DFT (PBEsol) predicts that BaPbSn2O6 in Pmm2 (ε_biax = +1% in the (100) plane) has a calculated direct band gap of 1.022 eV.
HSE06@PBE gives a two-dimensional crystal of Ge4SSeTe2 a calculated direct band gap of 1.157 eV.
HSEsol predicts that CuPt-type InGaAs2 has a calculated direct band gap of 0.390 eV. Experiment gives Ga0.5In0.5As (alloy, F-43m) a band gap of 0.75 eV.
DFT (r2SCAN) predicts that Al2SbAs in P-4m2 has a calculated direct band gap of 1.053 eV.
GW (G0W0 from PBE) gives h-boron nitride (ε_biax = -0.75% in the (0001) plane) a calculated direct band gap of 5.042 eV. In the lab, BN (hexagonal (h-BN), P63/mmc) shows a smallest direct gap of 6.4 eV (film, 300 K, photocurrent spectroscopy).
DFT (PBEsol) gives cubic rubidium niobate (constrained to the KNbO3 lattice) a calculated direct band gap of 1.989 eV.
revPBE gives Pb3SnTi2O9 in Cmmm a calculated direct band gap of 2.451 eV.
WC gives ScAl3O6 in R3 a calculated direct band gap of 5.229 eV.
HSE06@PBE predicts that GeSi2O6 in C222 (under uniaxial strain of +1.6% in the [001] direction, other dimensions fixed) has a calculated direct band gap of 6.273 eV.
DFT (PBEsol) predicts that Ca2ZrSnO6 in P4/mmm has a calculated direct band gap of 3.580 eV.
GW (G0W0 from PBE) predicts that wurtzite gallium mononitride (constrained to the AlN lattice) has a calculated direct band gap of 3.442 eV. Experimentally, unstrained GaN (wurtzite, P63mc) has a band gap of 3.4 eV (at Γ).
GW (G0W0 from PBEsol) gives Bi2Te3 in R-3m a calculated direct band gap of 0.452 eV. Experiment gives Bi2Te3 (R-3m) a smallest direct gap of 0.18 eV.